Computed values

When LiPdCuH2 in R3m is calculated with DFT-r2SCAN, the net spin moment is 0.00 μ_B/atom.

When Mn2Sr2SbAsF2 in P4mm is calculated with DFT-r2SCAN, the cell volume per atom is 20.7 Å3/atom.

When Ga5ZnZr2 in I4/mmm is calculated with DFT-r2SCAN, the formation energy from the elements is -0.51 eV per atom.

We ran DFT-r2SCAN on YPd2In in P63/mmc and found that its bulk modulus K is 109 GPa.

We ran DFT-r2SCAN on zirconium monoarsenide in Fm-3m and found that its formation energy from the elements is -1.27 eV per atom.

We ran optB86b-vdW on Zn5Te4I2 in P-4m2 and found that its net spin moment is 0.00 μ_B/atom.

We ran DFT-r2SCAN on Ag7O8 in Fm-3m and found that its √⟨v_F²⟩ is 2.66 10⁵ m/s.

When YLiSe2 in R3m is calculated with r²SCAN+rVV10, the formation energy from the elements is -1.94 eV per atom.

We ran r²SCAN+rVV10 on ZrBe2N2 in P-3m1 and found that its −ε′/ε″ (633 nm) is 1.54 and its R(633 nm) is 61 %.

We ran r²SCAN+rVV10 on CsPO2S in P-1 and found that its cell volume per atom is 22.6 Å3/atom. Experiment gives CsPO2S (P21/c) a volume of 23.69 Å³/atom (diffraction).

We ran PBE, from the optical spectrum on AuRbC4 in P6/mmm (wavelength: 1064, thickness: 10) and found that its plasma frequency of the conduction electrons is 3.41 eV.

When Rh2Si in Fm-3m is calculated with DFT-r2SCAN, the density ρ is 8.98 g cm⁻³, the cohesive energy is 5.93 eV per atom and the density of states at the Fermi level is 0.583 per eV per atom. As measured, Rh2Si (α-Co2Si type, Pnma) has a density of 9.9 g/cm³.

We ran DFT-r2SCAN on Zr3ScN4 in Pm-3m and found that its density ρ is 6.55 g cm⁻³, its formation energy ΔEcp relative to the most competing phases is 1 meV atom⁻¹, its cohesive energy is 7.06 eV per atom and its density of states at the Fermi level is 0.28 per eV per atom.

When WNa2Se4 in Pnma is calculated with r²SCAN+rVV10 (remark: without LO-TO splitting), the highest optical phonon frequency at Γ is 322 1/cm.

When BaPbB2O6 in R-3 is calculated with PBEsol, at 300 K with vibrations, the V(300 K) from PBEsol including phonons is 13.75 Å3/atom.

We ran a learned potential, which relaxed it where DFT didn't on IrTlTe2 in R-3m and found that its MLIP-relaxed volume is 26.26 Å3/atom, its E_form (relaxed and evaluated with an ML potential) is -0.220 eV per atom and its distance to the convex hull for the structure optimised solely with a machine-learnt potential is 67 meV atom⁻¹.